* cubic SnCd₂O₄: MACE-MPA-0 (machine-learned potential) formation energy from the elements -1.37 eV atom⁻¹
* Sn₄Ag₃Au [Pmma, orthorhombic]: r²SCAN+rVV10 (remark: doubtful: it includes the strain energy of another functional's geometry) formation energy from the elements 0.02 eV atom⁻¹
* Al₂PN [P-4m2, tetragonal]: MACE-MPA-0 (machine-learned potential) formation energy from the elements -0.84 eV atom⁻¹
* BiAlAg₂Co₂ [P3m1, trigonal]: PBE formation energy from the elements 0.18 eV atom⁻¹
* Cu₃Co₃V₂ [C2/m, monoclinic]: PBE formation energy from the elements 0.01 eV atom⁻¹
* orthorhombic NaOH: SevenNet-0 (machine-learned potential) formation energy from the elements -1.36 eV atom⁻¹; vs experiment: formation enthalpy -425 kJ/mol (rhombic, 298 K)
* Zn₃As₂O₈ [C2/c, monoclinic]: PBE formation energy from the elements -1.30 eV atom⁻¹
* Au2In [P63/mmc]: PW91 formation energy from the elements -0.09 eV atom⁻¹
* In2TeSe [R3m]: LDA formation energy from the elements -0.39 eV atom⁻¹
* willemite-II Si₃N₄: revPBE formation energy from the elements -0.92 eV atom⁻¹; vs experiment: Si3N4 (P63): formation enthalpy -828 kJ/mol (powder, 298.15 K, fluorine combustion calorimetry)
* InBN₂ [Cm, monoclinic]: PET-OMAD-S (machine-learned potential) formation energy from the elements -0.06 eV atom⁻¹
* AlB3N2As2 [R3m]: PBEsol formation energy from the elements -0.25 eV atom⁻¹